Simulation summary

GeTe3 (P4/mmm) by PET-OMAD-S (machine-learned potential) -> mean atomic volume 28.7 Å³/atom
ZrWMo2Si8 (P4/mmm) by PBEsol -> stiffness matrix element C33 416.1 GPa, stiffness matrix element C44 190.0 GPa, Poisson's ratio (Hill) 0.179, longitudinal acoustic velocity (polycrystalline average) 7.711 km s⁻¹, transverse acoustic velocity vT in polycrystalline form 4.820 km s⁻¹, Debye temperature from elastic constants 656.5 K
NbTa3CN3 (P3m1) by WC -> D(E) averaged from about 0.2 eV below to about 0.2 eV above EF 0.344 states/eV per atom
InAu2Sb (R-3m), uniaxial [1-100] strain of +2.4% by r2SCAN+SOC -> D(E) averaged from about 0.2 eV below to about 0.2 eV above EF 0.441 states/eV per atom, mean Fermi velocity ⟨vF⟩ 10.52 10⁵ m/s, tension-positive uniaxial stress -0.118 GPa
IrCo2GeSi2 (P4mm) by PBEsol (remark: without LO-TO splitting) -> top zone-centre optical mode 392 1/cm
ZrAuLi2 (Pmm2) by PBEsol -> E_form -0.19 eV atom⁻¹
Hf2AlSi2 (C2/m) by PBEsol -> mean atomic volume 16.4 Å³/atom
W3Te4S2 (P1) by rVV10 -> mean atomic volume 24.4 Å³/atom
Cu2Al (Fm-3m), fixed Au2Al cell by PBEsol -> D(E) averaged from about 0.2 eV below to about 0.2 eV above EF 0.450 states/eV per atom, mean Fermi velocity ⟨vF⟩ 10.02 10⁵ m/s, orientationally averaged unscreened plasma frequency 8.381 eV, direction-averaged ρλ 7.415 10⁻¹⁶ Ω m²
MgZn3Te4 (Pm) by DSH -> theoretical electronic band gap 2.68 eV [expt.: MgZn3Te4 (alloy, F-43m): band gap 2.4 eV (UV-vis-NIR transmittance)]
SnSi5C6 (Pmm2) by r2SCAN -> mean atomic volume 11.1 Å³/atom
AuB (P4/nmm), fixed IrB cell by r2SCAN -> mean nearest-neighbour (NN) spacing 2.113 angstrom, ⟨dNN⟩ (Au site, 4-fold coordination) 2.204 angstrom
Ga7PSb6 (I-4m2) by HSE06 -> theoretical lowest direct band-gap energy E_dir 0.797 eV
V4Pt (R-3m) by PBEsol -> mean atomic volume 13.2 Å³/atom
MgIn2SeSTe2 (P1) by RS-DDH -> theoretical electronic band gap 2.03 eV
MgIrZn2 (I4/mmm) by PBEsol -> Debye temperature from elastic constants 322.2 K